At the r2SCAN level, ZrF4 (zirconium fluoride) (I4_1/amd, No. 141) (non-spin-polarized) shows a volume of 12.1 Å³/atom. Measurements on ZrF4 (P42/m) find a volume of 12.04 Å³/atom (293 K, diffraction). At the r2SCAN level, TlIF4 (I4/mcm, No. 140) shows a volume of 20.8 Å³/atom. According to r2SCAN0, YGaF6 (yttrium gallium fluoride) (Fm-3m, No. 225) has a volume of 16.4 Å³/atom. According to r2SCAN+U, MnPdF4 (manganese palladium fluoride) (P-42_1m, No. 113) has a net magnetic moment of 0.00 μB/atom. At the r2SCAN level, scheelite-type HfGeO4 shows an electronic permittivity of 4.34, a lowest optical vibration at Γ of 144 cm⁻¹ and a highest vibration at Γ, with the longitudinal shift of 830 cm⁻¹. At the PBE level, TiMnSb2 (titanium manganese antimonide) (P-3m1, No. 164) shows a net magnetic moment of 0.92 μB/atom. At the r2SCAN level, BiSCl (Pnma) shows a calculated band gap of 2.27 eV. Experiment gives it a band gap of 1.89 eV (SbSI type). According to r2SCAN, KGdPt6B2 (potassium gadolinium platinum boride) (P6/mmm, No. 191) has a bulk modulus of 47 GPa. According to PBE, PtSnTe (platinum tin telluride) (P2_13, No. 198) has a formation energy of -0.50 eV/atom. At the r2SCAN level, Sr16Pb7TiO32 (strontium lead titanium oxide) (P2/m, No. 10) shows a net magnetic moment of 0.00 μB/atom. At the r2SCAN level, Ni (Fm-3m) (no spin) shows a density of 9.38 g/cm³, a cohesive energy of 4.53 eV/atom and a states at Fermi level of 3.42 per eV per atom. In the lab, Ni (cubic, Fm-3m) shows a density of 8.9 g/cm³ (293 K). In the lab, Ni (fcc, Fm-3m) shows a cohesive energy of 4.45 eV per atom (sublimation energy). According to HSE06, KBaSeF (P4/nmm, No. 129) has a net magnetic moment of 0.00 μB/atom. According to HSE06, Tl2Cd3Se4 (thallium cadmium selenide) (P-3m1, No. 164) has a calculated least direct gap of 1.08 eV. According to r2SCAN+rVV10, HfMoI7 (hafnium molybdenum iodide) (Cm, No. 8) has a volume of 38.0 Å³/atom. At the r2SCAN level, UCuSi (uranium copper silicide) (P6_3/mmc, No. 194) shows a volume of 19.1 Å³/atom. At the HSE06 level, RbLiSiF6 (F-43m) shows a calculated band gap of 9.98 eV. At the r2SCAN level, ScTiSi (scandium titanium silicide) (P4/nmm, No. 129) shows a largest atomic moment of 0.61 μB, a magnetisation of 0.11 T, a size of the spin polarisation at Fermi level of 39 % and a lead of parallel spins over the best other order of 3 meV per magnetic atom. According to PBE, YCu2O4 (yttrium copper oxide) (C2/c, No. 15) has a density of 5.94 g/cm³, an energy above competing phases of -32 meV/atom, a cohesive energy of 5.05 eV/atom and a states at Fermi level of 0.12 per eV per atom. According to r2SCAN, CaNiSi (calcium nickel silicide) (Pnma, No. 62) (non-spin-polarized) has a density of 3.68 g/cm³, a cohesive energy of 4.32 eV/atom and a states at Fermi level of 0.49 per eV per atom. At the r2SCAN level, Zr4MoSiB2 (I4/mcm, No. 140) shows a formation energy of -0.69 eV/atom. At the vdW-DF3-opt2 level, BaSbBr (Pnma, No. 62) shows a formation energy of -1.50 eV/atom. At the PBE level, Li2RaTe2 (lithium radium telluride) (I4/mmm, No. 139) shows a net magnetic moment of 0.00 μB/atom. At the r2SCAN+rVV10 level, the Mn-Co-Al compound MnCo4Al3 (Im-3m, No. 229) shows a formation energy of -0.43 eV/atom. According to r2SCAN+rVV10, Tl3PS4 (P-1) (no spin) has a formation energy of -0.50 eV/atom. At the vdW-DF-cx level, LuAuOSe (Cmme, No. 67) shows a volume of 17.8 Å³/atom. According to r2SCAN, the Cs-Na-Au-Bi compound Cs2NaAu6Bi (Fm-3m, No. 225) has a formation energy of 0.09 eV/atom. At the r2SCAN level, Pr2FeAlO6 (praseodymium iron aluminum oxide) (I4/mmm, No. 139) shows a volume of 11.2 Å³/atom. At the r2SCAN level, ZrNi4B (zirconium nickel boride) (P6/mmm, No. 191) shows a bulk modulus of 212 GPa. At the r2SCAN level, InAlSnCl6 (indium aluminum tin chloride) (P1, No. 1) shows a density of 2.62 g/cm³, an energy above competing phases of 31 meV/atom and a cohesive energy of 3.29 eV/atom. According to r2SCAN+rVV10, La3BiSe3 (R3c) has a density of 7.19 g/cm³, an energy above competing phases of 12 meV/atom and a cohesive energy of 5.38 eV/atom. According to r2SCAN+rVV10, K2NiF4-type Rb2ZnF4 (I4/mmm) has a net magnetic moment of 0.00 μB/atom. According to PBE, Ca2NbN3 (Cmc21) has a formation energy of -1.20 eV/atom.